Simulation summary

According to PBEsol, monoclinic Sc2Ni2Cu5 [C2/m] has a shear modulus of elasticity of 61 GPa and a Young's modulus of elasticity of 160 GPa.

According to r2SCAN, monoclinic AgNbO3 [C2/m] has a ρ of 5.80 g/cm^3, a ΔE vs. competing phases of -19 meV atom⁻¹ and an energy of cohesion of 5.66 eV atom⁻¹. In experiments on AgNbO3 (perovskite type), the density is 6.782 g/cm³ (X-ray cell volume).

At the HSE06's gap, shifted by Allen-Heine-Cardona theory (r²SCAN) and a learned potential's expansion (of a structure that only it relaxed) level, monoclinic LiMgInTe3 [Cc] shows an E_g (300 K, r2SCAN phonons) of 2.18 eV.

At the r2SCAN level, triclinic SrMgB2O5 [P1] shows a cell volume per atom of 10.6 Å³/atom.

According to r2SCAN, the (11-23) surface of Ti3Co4Ga [R-3m] has an E_surf of 2.62 J/m2.

According to PBEsol, tetragonal CeAl4 [I4/mmm] (remark: the magnetic order is undecided) has a magnetic moment per atom of 0.00 μ_B/atom.

At the HSE06 level, orthorhombic LaOS [Cmce] shows a calculated E_gap of 2.50 eV. Measurements on it find a band gap of 2.56 eV (powder, diffuse reflectance).

At the r2SCAN level, orthorhombic Ba4Pt4CdZn2In [P222] shows a surface energy of the most stable facet and termination of 0.30 J/m2 and a Φ (lowest-energy face, lowest-energy termination) of 1.87 eV.

According to r²SCAN+U, Mg24Zn4CrV3O32 [I4/mmm] has a shear modulus of elasticity of 114 GPa and a Young's modulus of elasticity of 279 GPa.

At the DD-r²SCANH with spin-orbit coupling level, cubic MgTe [Fm-3m] shows a calculated E_gap of 1.27 eV. Experiment gives MgTe (phase not stated) a band gap of 3.49 eV.

At the r²SCAN+rVV10, against HSE06's band edges level, a lithium atom occupying a zinc lattice site (Li_Zn) in orthorhombic ZnI2 [Ibam] shows an E_A − E_V of the dopant of 1.21 eV and a depth of the deepest CTL from the closest band edge of 1.21 eV.

At the r²SCANh level, trirutile Ta2VO6 shows a cell volume per atom of 11.5 Å³/atom. As measured, it has a volume of 11.05 Å³/atom (diffraction).

At the r²SCAN+U level, tetragonal Pb2ThO4 [P42/mbc] shows a ρ of 7.68 g/cm^3 and a ΔE vs. competing phases of 180 meV atom⁻¹.

According to PBEsol, tetragonal BaNi2B2 [I4/mmm] has a K_0 of 85 GPa.

According to r²SCAN+rVV10, the (10-10) face of hexagonal AgAl3 [P63/mmc] has an E_surf of 0.66 J/m2.

At the r2SCAN level, CoRhSi [Pnma] shows a maximum on-site magnetic moment of 1.15 Bohr magnetons, a J_s of 0.45 T, a spin polarization ratio at the Fermi energy (absolute value) of 62 % and a magnetic energy difference ΔE = E_other − E_FM (lowest-energy other order) of 16 meV per magnetic atom.

According to r2SCAN, tetragonal BeAlCrO4 [P4122] has a cell volume per atom of 8.5 Å³/atom.

At the r2SCAN level, cubic Y4Cd3F18 [I-43m] shows a cell volume per atom of 12.2 Å³/atom.

According to r2SCAN, Co4TlAs12 [Im-3] has a formation energy of -0.20 eV atom⁻¹.

According to r2SCAN, rhombohedral ScHf2ZrC2N2 [R-3m] has a ρ of 9.31 g/cm^3, a ΔE vs. competing phases of 7 meV atom⁻¹, an energy of cohesion of 7.53 eV atom⁻¹ and an electronic density of states at the Fermi level N(E_F) of 0.13 per eV per atom.

At the r2SCAN level, trigonal KCaAu2As2 [P-3m1] shows a magnetic moment per atom of 0.00 μ_B/atom.

According to r²SCAN+rVV10, orthorhombic Rb5Gd2Sc3O10 [Cmcm] has a shear modulus of elasticity of 56 GPa and a Young's modulus of elasticity of 141 GPa.

At the r²SCAN+rVV10 level, orthorhombic CsMgScSe2S [Cmcm] shows a ρ of 3.94 g/cm^3, a ΔE vs. competing phases of 27 meV atom⁻¹ and an energy of cohesion of 4.33 eV atom⁻¹.

According to r²SCAN+rVV10, rhombohedral Na2HfTe3 [R-3] has a shear modulus of elasticity of 21 GPa and a Young's modulus of elasticity of 52 GPa.